First-principles data

We ran GGA-PBE on VSnS4 (Cmmm) (at 2 GPa) and found that its density of states within about 0.2 eV of the Fermi energy is 0.340 states/eV per atom, its spin polarization ratio near the Fermi energy is 67.77 % and its highest spin magnetic moment among all atomic sites is 1.060 μ_B.

We ran GGA-PBEsol on CSi₁₁ (Cm) and found that its computed band gap is 0.0 eV.

We ran GGA-PBEsol on K₂Te₃ (Pnma) (+2.25% (001) biaxial strain, out-of-plane dimension fixed) and found that its strain energy per atom is 3.408 meV per atom and its mean biaxial stress (tension positive) is 0.844 GPa.

We ran MACE-MPA-0 (machine-learned potential) on Ba3Fe2O5Te (P4/mmm) and found that its average volume per atom is 19 Å^3/atom.

We ran GGA-PBEsol on Sc3In3GaN7 (R3m) and found that its electron effective mass is 0.32 m₀.

When Ti₅Al₂C₃ MAX phase is calculated with DFT-LDA, the average volume per atom is 13 Å^3/atom.

When LaSi2TaO8 (I-4m2) is calculated with GGA-PBEsol, the stiffness matrix element C33 is 452.2 GPa and the stiffness matrix element C44 is 59.71 GPa.

When SrGdO2Br (Cmcm) is calculated with PBE+U, the average volume per atom is 23 Å^3/atom.

We ran HSE06@PBE on ordered In₁.₅Ga₀.₅O₃ (R3) (ε_biax = -2% in the (0001) plane) and found that its computed band gap is 2.8 eV.

We ran PET-OMat-S+D3(BJ) (machine-learned potential) on Al₃B₃As₄P₂ (Amm2) (remark: without LO-TO splitting) and found that its ω_max(Γ) is 833 cm^-1.

We ran GGA-PBE on Na2CO3 (C2/m) (+2% biaxial strain in the (010) plane, other dimensions held) and found that its computed band gap is 3.7 eV.

We ran DFT-LDA on a 2D sheet of ZrSn₃S₈ (isotropic in-plane strain of +2.4%) and found that its IP is 6.9 eV.

When MgTaO₃ (Pm-3m) is calculated with SCAN, the heat of formation is -2.4 eV per atom.

We ran PET-OMat-S (machine-learned potential) on ScTlMo₂O₈ (P-3m1) and found that its average volume per atom is 19 Å^3/atom.

We ran r²SCAN on KAgBr₂ (P-3m1) (3 GPa) and found that its unit-cell edge length a is 4.154 angstrom, its length of lattice vector c is 7.190 angstrom, its theoretical density is 4.741 g cm⁻³, its mean distance to the closest neighbouring atom is 2.931 angstrom, its minimum first-shell distance around K is 3.148 angstrom and its longest center-to-vertex distance in the K coordination polyhedron is 3.595 angstrom.

We ran GGA-PBE on NiCuSn₂ (P3m1) and found that its heat of formation is -0.1 eV per atom.

We ran HSEsol on AlInGa₂O₆ (P-3m1) and found that its computed lowest direct bandgap is 3.858 eV.

When In₂SiGeO₇ (Cm) (+1.6% strain along the [001] axis, no transverse cell relaxation) is calculated with GGA-PBE, the computed lowest direct bandgap is 2.354 eV.

When a sheet of TiSnSe2S2 is calculated with GGA-PBEsol, the density of states within about 0.2 eV of the Fermi energy is 0.221 states/eV per atom.

We ran GGA-PBEsol on ZrSiC₂ (R3m) (+0.75% uniaxial deformation along [0001]) and found that its average volume per atom is 13 Å^3/atom.

When SnSi₂ (Cm) (lattice parameters set to GeSi₂ values) is calculated with GGA-PBE (remark: doubtful), the density of states within about 0.4 eV of the Fermi energy is 0.079 states/eV per atom.

As measured, CuGaSe2 (I-42d) at ambient pressure has a volume of 21.76 Å³/atom (293 K, diffraction). We ran SevenNet-l3i5 (machine-learned potential) on chalcopyrite CuGaSe₂ (I-42d) (4 GPa) and found that its average volume per atom is 21 Å^3/atom.

We ran DFT-LDA on Bi₂RuScO₆ (R3) (remark: doubtful) and found that its average volume per atom is 12 Å^3/atom.

When CdPbSe2 (P-6m2) (on the lattice of CdSnSe2) is calculated with HSE, the computed band gap is 0.0 eV.